Computed values

Task: estimate the LAK result for a neutral H_i center in Y2TeO6 (space group R-3) (36-atom cell).
Answer: total magnetic moment per cell 1 μ_B and highest spin moment of any atom 0.234 μ_B

Q: What does GGA-PBEsol give for a neutral Si vacancy (site 4 of 5) in GeSi5C5Sn (space group P3m1) (36-atom cell)?
A: The mean radial displacement of the defect's first coordination shell (positive outward) is 0.205 angstrom and the greatest distance moved by any host atom is 0.346 angstrom.

Q: What does r2SCAN meta-GGA give for TiMo3C4 (space group P-6m2)?
A: The DOS near EF (about ±0.4 eV) is 0.498 states/eV per atom, the spin polarisation of the electronic states near the Fermi level is 14.48 % and the highest spin moment of any atom is 0.424 μ_B.

Q: What does HSE06@PBE give for a (100) slab of ordered Sn0.5Si0.5O2 (space group I-4) (7.9 Å film)?
A: The E_vac − E_VBM is 9.76 eV.

Q: What does GGA-PBEsol give for a (100) slab of Co2InSb (space group P21) (14.8 Å film)?
A: The net spin moment is 0.20 μB per atom.

Task: estimate the GGA-PBE result for MnP-type NiSi (space group Pnma).
Answer: V/N 12.2 A^3/atom
Experiment gives NiSi (Pnma) a volume of 12.15 Å³/atom (diffraction).

Q: What does MACE-MPA-0 (machine-learned potential) give for ordered Si0.5Ge0.5 (space group P3m1)?
A: The V/N is 21.8 A^3/atom.

Task: estimate the GGA-PBE result for a neutral Si vacancy (site 2 of 2) in GeSi3O8 (space group C2) (24-atom cell).
Answer: total magnetic moment per cell 3.998 μ_B and highest spin moment of any atom 0.788 μ_B